Crystal & Space group & System & Method & Result \\
\hline
CsHf$_{4}$N$_{5}$O & R-3m, #166 & - & r²SCAN+rVV10 & surface area fraction of the dominant form on the equilibrium crystal shape 65 %; flatness of the equilibrium crystal shape 4.34; Wulff shape elongation 1; ECS sphericity 0.64; energy of formation of a 5 nm nanocrystal -1.879 eV/atom \\
NaTe$_{2}$ & I4/mcm, #140 & - & r²SCAN & E$_{f}$ -0.52 eV/atom \\
GaAlCl6 & P-31m & - & r²SCAN+rVV10 & theoretical density 2.84 g/cm3; decomposition energy (negative if stable) 4 meV atom⁻¹; cohesive energy E$_{c}$ 3.44 eV/atom \\
CuHgPS$_{4}$ & Pna2$_{1}$, #33 & (100) face & r²SCAN & γ$_{surf}$ 0.07 J/m2 \\
D019 Ni$_{3}$Sn & - & H interstitial ($\mathrm{H_{i}}$) & r²SCAN & interstitial hydrogen binding energy 0.22 eV; relaxation volume Ω$_{rel}$ of an interstitial hydrogen atom 1.9 Å3; M$_{tot}$(host cell + one H atom) − M$_{tot}$(host cell) 0.00 Bohr magnetons \\
Dy2Mg2NiCuBi4(10-17) slab & R3m & spin-unpolarized & r²SCAN+rVV10 & γ$_{surf}$ 0.99 J/m2 \\
B$_{3}$NNa & P-3m1, #164 & - & r²SCAN & theoretical density 2.50 g/cm3; decomposition energy (negative if stable) 268 meV atom⁻¹; cohesive energy E$_{c}$ 5.22 eV/atom \\
HfO$_{6}$Sr$_{2}$Ti & P2$_{1}$/c, #14 & - & r²SCAN & theoretical density 6.46 g/cm3; decomposition energy (negative if stable) 12 meV atom⁻¹; cohesive energy E$_{c}$ 6.71 eV/atom \\
In$_{2}$N$_{7}$P$_{3}$ & Cmc2$_{1}$, #36 & (100) face & r²SCAN & WF 6.17 eV \\
Ac$_{3}$GeKTe$_{3}$ & I4$_{1}$32, #214 & - & r²SCAN+rVV10 & theoretical density 6.43 g/cm3; decomposition energy (negative if stable) 11 meV atom⁻¹; cohesive energy E$_{c}$ 4.59 eV/atom \\
AlScTh & I4/mmm, #139 & - & r²SCAN & modulus of rigidity (G) 22 GPa; Young modulus 60 GPa \\
AlN$_{3}$SiSr & Cc, #9 & - & an estimate of Ce³⁺'s light (r²SCAN+U ΔSCF and a learned potential's force constants, scaled to measurement) & estimated E$_{em}$ (Ce³⁺, 5d→4f) 2.35 eV \\